DFT results

non-SCC DFTB (tight binding) run on wurtzite boron nitride, +2% equibiaxial strain in (10-10), other strain components zero finished: strain energy = 10.80 meV atom⁻¹, average in-plane stress (tensile positive) = 12.85 GPa
DFT (PBEsol) run on WSiC₂ (#156) finished: C13 = 130.5 GPa, C33 = 495.0 GPa, C44 = 72.35 GPa, Drude plasma energy ħω_p averaged over directions = 3.830 eV, Drude plasma frequency for light polarized in the basal plane = 3.763 eV, c-axis unscreened plasma energy = 3.959 eV
r2SCAN meta-GGA run on bcc tantalum, under biaxial strain of +3% in the (001) plane finished: ρλ perpendicular to the c-axis = 4.829 10⁻¹⁶ Ω m², product of resistivity and electron mean free path along the c direction = 3.981 10⁻¹⁶ Ω m², average in-plane stress (tensile positive) = 6.189 GPa
DFT (PBEsol) run on CuAu-ordered Ga₂PAs, under biaxial strain of +2.25% in the (001) plane finished: Voigt–Reuss–Hill shear modulus = 46.38 GPa, E_VRH = 113.7 GPa, C11 = 135.1 GPa, C12 = 22.78 GPa, C13 = 50.09 GPa
r2SCAN meta-GGA run on Tl₂CdCl₄ (#139), same cell size and shape as Cs₂CdCl₄ finished: electron effective mass = 0.44 m0
PBE0@PBE run on O3-NaRhO₂ finished: theoretical minimum direct band gap = 4.016 eV; vs lab value: band gap = 1.8 eV (298 K, UV-vis diffuse reflectance)
DFT (PBEsol) run on B₂PSb (#160), under biaxial strain of +1% in the (0001) plane finished: transverse sound velocity vt of the polycrystalline aggregate = 4.676 km/s, Debye temperature ΘD from the average sound velocity = 622.3 K
DFT-LDA run on spinel zinc thioaluminate finished: directionally averaged hole effective mass (harmonic mean) = 0.599 m0